Computed values

zinc selenide in No. 129 | r2SCAN+D3(BJ) | formation enthalpy: -0.63 eV per atom [lab value: ZnSe (F-43m): formation enthalpy = -38 kcal/mol (298 K)]
ordered Nb0.25Ta0.75 in No. 10, lattice parameters set to NbMo3 values | PBEsol | average DOS within approximately ±0.2 eV of the Fermi level: 1.196 states/eV per atom | mean magnitude of the group velocity on the Fermi surface: 4.947 10⁵ m/s | directionally averaged bare plasma frequency: 9.013 eV | ρ × λ (directional average): 4.207 10⁻¹⁶ Ω m²
rhombohedral Bi in R-3m | PBEsol+D3(BJ) | mean atomic volume: 32.6 A^3/atom [lab value: volume = 34.99 Å³/atom (4 K, diffraction)]
indium phosphate in No. 62, -2.4% strain applied along the [010] axis | r2SCAN | cell parameter a: 8.989 Å | length of lattice vector b: 6.761 Å | c lattice constant: 4.853 Å | theoretical density: 4.725 g/cc | mean NN distance: 1.621 Å | min. In–1NN distance: 2.066 Å [lab value: unstrained InPO4 (orthorhombic, Cmcm): density = 4.9 g/cm³ (298 K)]